{"compound": "CoGa3", "space_group": "P4_2/mnm", "method": "PET-OMat-S (machine-learned potential)", "heat of formation [eV atom⁻¹]": -0.26, "observed": "formation enthalpy = -118 kJ/mol (give or take 0.023, by high-temperature direct synthesis calorimetry)"}
{"compound": "B2NP", "space_group": "P3m1", "method": "GFN1-xTB (tight binding)", "elastic stiffness constant C13 [GPa]": 80.02, "elastic stiffness constant C33 [GPa]": 621.3, "elastic stiffness constant C44 [GPa]": 149.1}
{"compound": "Fe2Co4TlGa", "space_group": "R-3m", "method": "PET-OMat-S (machine-learned potential)", "lowest zone-centre optic mode frequency (negative when imaginary) [cm-1]": 94.30}
{"compound": "NaNbSe2", "space_group": "P6_3/mmc", "system": "(0001) biaxial strain, ε = +2.4%", "method": "DFT-PBE", "electron band mass [m₀]": 0.60}
{"compound": "Rb4AgCl5", "space_group": "Immm", "method": "PBE0@PBE", "calculated energy band gap [eV]": 5.09}
{"compound": "K2FeCoSe4", "space_group": "C2", "system": "(001) biaxial strain, ε = +1.2%", "method": "DFT-PBEsol", "calculated energy band gap [eV]": 0.00}
{"compound": "ZrMoSi4", "space_group": "P2", "system": "-1.6% uniaxial strain along [001]", "method": "DFT-PBE", "first-shell Zr bond distance (max.) [Å]": 3.311, "average lateral strain [%]": 0.320}
{"compound": "ordered K0.4Na0.6F", "space_group": "I4/mmm", "method": "DFT-r2SCAN", "calculated minimum direct band gap [eV]": 6.720}
{"compound": "marcasite-type RuAs2", "space_group": "Pnnm", "system": "pressurized to 4 GPa", "method": "DFT-r2SCAN", "lowest zone-centre optic mode frequency (negative when imaginary) [cm-1]": 136.7}
{"compound": "GaAlO3", "space_group": "R3c", "system": "-2% [0001] uniaxial strain", "method": "HSE06@PBE", "calculated energy band gap [eV]": 5.38, "observed": "GaAlO3 (alloy, R-3c): band gap = 6.45 eV (film, XPS energy-loss onset)"}
{"compound": "D023 MnPd3", "space_group": "I4/mmm", "method": "DFT-PBE", "cell length a [Å]": 3.933, "unit-cell parameter c [Å]": 15.67, "mass density [g/cm³]": 10.26, "avg. NN distance rNN [Å]": 2.767, "observed": "a = 3.913, c = 15.496 Å (diffraction)"}
{"compound": "21R-SiC", "space_group": "R3m", "system": "(10-10) biaxial strain, ε = +0.8%", "method": "GFN1-xTB (tight binding)", "calculated energy band gap [eV]": 2.12, "observed": "unstrained SiC (21R, R3m): band gap = 2.86 eV (4.2 K, indirect, exciton gap (exciton binding energy not added))"}
{"compound": "BiSbS3", "system": "freestanding sheet, in-plane εxx = εyy = +0.8%", "method": "DFT-PBEsol", "remark": "doubtful", "conduction band minimum below the vacuum level [eV]": 5.38}
{"compound": "CuInO2", "space_group": "P4mm", "system": "in the unit cell of CuGaO2", "method": "PBE+D3(BJ)", "density of states N(E) averaged over approximately EF ± 0.2 eV [states/eV per atom]": 0.321, "Fermi velocity averaged over the Fermi surface [10⁵ m/s]": 5.379}
{"compound": "SrCaRu2O6", "space_group": "Fm-3m", "method": "PET-OMat-S (machine-learned potential)", "volume per atom [A^3/atom]": 12.3}
{"compound": "WMoS2Se2", "space_group": "P-6m2", "method": "rev-vdW-DF2", "electron band mass [m₀]": 0.64}
{"compound": "Pb2ZrSnO6", "space_group": "I4/m", "system": "pressurized to 16 GPa", "method": "DFT-PBEsol", "electron band mass [m₀]": 0.29}
{"compound": "AlSe", "system": "freestanding sheet, uniaxial Δa/a0 = +1.5% at fixed transverse dimensions, with a the shortest lattice vector", "method": "PBEsol+D3(BJ)", "harmonic average of the effective mass of holes over crystal directions [m₀]": 0.805, "elastic strain energy [meV per atom]": 1.300, "uniaxial stress (tension positive) [N/m]": 0.646}
{"compound": "Ta2O5", "space_group": "Pmmn", "method": "HSE06@PBE", "calculated energy band gap [eV]": 4.17, "observed": "Ta2O5 (phase not stated): band gap = 4.0 eV (approximate)"}
{"compound": "AlBNAs", "space_group": "Pmm2", "system": "pressurized to 8 GPa", "method": "WC", "density of states N(E) averaged over approximately EF ± 0.2 eV [states/eV per atom]": 0.188, "Fermi velocity averaged over the Fermi surface [10⁵ m/s]": 8.556}
{"compound": "NbMoS3Se", "system": "freestanding sheet", "method": "AM05", "remark": "doubtful", "vacuum work function [eV]": 5.89}
{"compound": "HfV4S5Se5", "space_group": "P3m1", "method": "PBE+D3(BJ)", "cell length a [Å]": 3.345, "unit-cell parameter c [Å]": 28.69, "mass density [g/cm³]": 5.599, "avg. NN distance rNN [Å]": 2.443, "shortest bond length from S to its first coordination sphere [Å]": 2.356, "first-shell S bond distance (max.) [Å]": 2.380}
{"compound": "NiH", "space_group": "Fm-3m", "method": "DFT-r2SCAN", "Fermi velocity averaged over the Fermi surface [10⁵ m/s]": 4.462, "isotropic shear modulus μ (Hill approximation) [GPa]": 73.50, "Hill-averaged Young's modulus [GPa]": 198.4, "elastic stiffness constant C11 [GPa]": 301.6, "elastic stiffness constant C12 [GPa]": 179.0, "elastic stiffness constant C44 [GPa]": 83.00}
{"compound": "GaP", "system": "(001) biaxial strain, ε = -3%", "method": "PBEsol+D3(BJ)", "calculated energy band gap [eV]": 1.13, "observed": "unstrained GaP (zinc blende, F-43m): band gap = 2.26 eV (indirect)"}